| Compound | Symmetry | System | Method | Remark | Calculated band gap [eV] | measured |
|---|---|---|---|---|---|---|
| SrCu2O3 | Pmmn | (100) surface, 8.0 Å film | GGA-PBE | doubtful: the gap is so narrow that the bands may be crossed or inverted | 0.02 | - |
| SnSe2 | - | 2D sheet | LDA | - | 0.68 | - |
| La2Sb | #139 | (100) surface plane, 7.0 Å film | GGA-PBEsol | - | 0.00 | bulk La2Sb (I4/mmm): band gap 0 eV (a metal, no gap) |
| argutite (GeO2) | - | (001) surface plane, 8.7 Å film | PBE0@PBE | - | 3.14 | bulk GeO2 (rutile, P42/mnm): band gap 4.68 eV (10 K, optical absorption) |
| wurtzite SiGe | - | (11-20) surface plane, 9.8 Å film, hydrogen-capped | HSE06@PBE | - | 1.93 | Si0.5Ge0.5 (alloy, amorphous): optical gap 1.43 eV (film, hydrogenated a-Si,Ge:H, about 50 at.% Ge, magnetron sputtered, Tauc plot) |
| VTi4CN4 | #71 | (001) surface plane, 14.9 Å film | r²SCAN | - | 0.00 | - |
| Pb2SrBaO6 | #44 | - | r²SCANh | - | 0.97 | - |
| half-Heusler BiCuMg | - | (110) surface plane, 9.0 Å film | PBE+D3(BJ) | - | 0.00 | - |